DFT results

SrCO3 (space group P21/m) by r²SCAN → hole mass (harmonic mean over directions) 2.024 m_e, highest zone-centre vibration of the computed cell 1471 cm⁻¹
CsRbHgGeSe<sub>4</sub> (space group I222) by r²SCAN → mean electron mass 0.51 electron masses
PoGa<sub>2</sub>Se<sub>4</sub> (space group I4/m) by r²SCAN → energy of formation -0.55 eV per atom
HfNb<sub>2</sub>VC<sub>4</sub> (space group I4/mmm) by r²SCAN+D3(BJ)-ATM+SOC → density of states within about 0.2 eV of the Fermi level 0.377 states/eV per atom
CsAgMgTe<sub>2</sub> (space group I-4m2), uniaxial strain ε = -1.5% along [100] by PBEsol+D3 → volume 31.3 Å³ per atom
Ta<sub>6</sub>TiVCo<sub>4</sub> (space group Amm2) by r²SCAN-L → density of states within about 0.4 eV of the Fermi level 1.046 states/eV per atom, energy of mixing from Ta3TiCo2 and Ta3VCo2 in the Fmm2 structure 0.280 meV/atom
LaCo2Al (space group R-3m) by r²SCAN → density 5.944 g/cm³, mean distance to the nearest neighbour 2.519 Å, lattice constant a 4.214 Å, lattice constant c 15.46 Å, mean distance from the Co site to its 10 nearest neighbours 2.770 Å
Sn3TeSe5 (space group R3) by rev-vdW-DF2 (remark: doubtful: it includes the strain energy of another functional's geometry) → energy of formation -0.28 eV per atom
LaZnPN (space group R3m) by PBEsol → volume 19.1 Å³ per atom
Ti<sub>4</sub>C<sub>2</sub>AsP (space group P-6m2), in the Ti<sub>4</sub>C<sub>2</sub>SbP lattice by PBEsol → density of states within about 0.2 eV of the Fermi level 0.593 states/eV per atom
Au<sub>2</sub>AgIn<sub>2</sub>Sn (space group P-4m2), (001) biaxial strain, ε<sub>∥</sub> = -2.25%, ε<sub>⊥</sub> = 0 by rMS-RPBEl (remark: doubtful) → energy relative to the unstrained cell 11.83 meV/atom
WRu<sub>2</sub>Ge (space group P4/mmm) by PET-OMat-S (machine-learned potential) → lowest optical phonon at the zone centre (negative if imaginary) 112.5 cm⁻¹
MgGa<sub>2</sub>Se<sub>4</sub> (space group I-42m), in the MgAl<sub>2</sub>Se<sub>4</sub> lattice by HSE06 → computed smallest direct gap 2.221 eV [experimental value: unstrained MgGa2Se4 (defect chalcopyrite-like, tetragonal, I-4): band gap = 2.96 eV (powder, 300 K, UV-Vis-NIR diffuse reflectance)]
HfNb<sub>4</sub> (space group C2/m) by vdW-DF3-opt2 → density of states within about 0.2 eV of the Fermi level 1.472 states/eV per atom
Ti5Si (space group Cmmm) by HISS → computed band gap 0.00 eV
KMg<sub>4</sub>As<sub>3</sub> (space group R-3m) by mTASK → hole mass (harmonic mean over directions) 0.496 m_e
TaIr<sub>5</sub>Al<sub>4</sub> (space group P4/mmm) by HSE06 → volume 13.8 Å³ per atom
SrMgGa<sub>3</sub> (space group I-4m2) by revTPSS → density of states within about 0.2 eV of the Fermi level 0.265 states/eV per atom
Co<sub>2</sub>Pt<sub>3</sub>Cu (space group P4/mmm) by mTASK → density of states within about 0.4 eV of the Fermi level 0.668 states/eV per atom, spin polarisation near the Fermi level -55.12 %, largest spin moment on one atom 2.311 μB
Fr4SeS5 (space group Cm) by PBEsol → bulk modulus 13 GPa
ordered TlI<sub>0.5</sub>Cl<sub>0.5</sub> (space group Amm2) by rVV10 (remark: doubtful) → mean electron mass 0.42 electron masses
inverse perovskite Sc<sub>3</sub>InN by r²SCAN → density of states within about 0.4 eV of the Fermi level 0.445 states/eV per atom
In2AlP2As (space group P-3m1) by PET-OMAD-S (machine-learned potential) → bulk modulus 80 GPa
ScNbV<sub>4</sub> (space group F-43m) by r²SCAN (remark: without LO-TO splitting) → top optical phonon 246 cm⁻¹